{"compound": "tetragonal Co2YSi2", "space_group": "I4/mmm", "method": "LDA", "mean atomic volume [Å3/atom]": 13.8}
{"compound": "trigonal ZnHgTe2", "space_group": "P3m1", "method": "GGA-PBE", "mean atomic volume [Å3/atom]": 33.2}
{"compound": "cubic ZnTe", "space_group": "F-43m", "experimental value": "volume = 28.22 Å³/atom (diffraction)", "method": "GGA-PBEsol", "mean atomic volume [Å3/atom]": 27.9}
{"compound": "tetragonal RuFeNb2Sb2", "space_group": "P-4m2", "method": "PET-OMAD-S (machine-learned potential)", "mean atomic volume [Å3/atom]": 18.1}
{"compound": "CsCl-type ZnY", "system": "ε_[001] = -1.5%, uniaxial", "experimental value": "unstrained ZnY (Pm-3m): volume = 22.90 Å³/atom (diffraction)", "method": "GGA-PBEsol", "mean atomic volume [Å3/atom]": 21.7}
{"compound": "InAlN2", "space_group": "R3m", "system": "-1.6% biaxial strain in the (0001) plane", "method": "GGA-PBEsol", "mean atomic volume [Å3/atom]": 12.6}
{"compound": "HfPtSi", "space_group": "F-43m", "system": "+2.4% biaxial strain in the (001) plane", "experimental value": "unstrained HfPtSi (Pnma): volume = 15.91 Å³/atom (diffraction)", "method": "GGA-PBEsol", "mean atomic volume [Å3/atom]": 18.8}
{"compound": "ZrS", "space_group": "P4/nmm", "experimental value": "volume = 19.88 Å³/atom (diffraction)", "method": "GGA-PBEsol", "mean atomic volume [Å3/atom]": 17.3}
{"compound": "TiRu2Ga", "space_group": "P4/mmm", "method": "GGA-PBEsol", "mean atomic volume [Å3/atom]": 13.7}
{"compound": "breithauptite (NiSb)", "space_group": "P63/mmc", "system": "ε_[0001] = +3%, uniaxial", "experimental value": "unstrained NiSb (P63/mmc): volume = 17.28 Å³/atom (diffraction)", "method": "GGA-PBEsol", "mean atomic volume [Å3/atom]": 17.0}
{"compound": "B2 CuPd", "experimental value": "volume = 13.34 Å³/atom (diffraction)", "method": "LDA", "mean atomic volume [Å3/atom]": 12.6}
{"compound": "rhombohedral ZnMgO2", "space_group": "R-3m", "system": "ε_[1-100] = +0.8%, uniaxial", "method": "PET-OMAD-S (machine-learned potential)", "mean atomic volume [Å3/atom]": 9.6}